CaTiN2 (space group I41/amd)
functional: HSE12s
remark: doubtful
calculated bandgap: 0.52 eV

vanadium metal (space group Im-3m, No. 229), uniaxially strained by +2.25% along [111], zero transverse strain
functional: DFT-r2SCAN
calculated bandgap: 0.00 eV
measured: unstrained V (Im-3m): band gap 0 eV (a metal, no gap)

antimony monophosphide (space group C2/m, No. 12), pressure: 1 GPa
functional: DFT-HSE06
calculated bandgap: 0.00 eV

intermetallic UCr2 (space group Fd-3m, No. 227)
functional: DFT-HSE06
calculated bandgap: 0.00 eV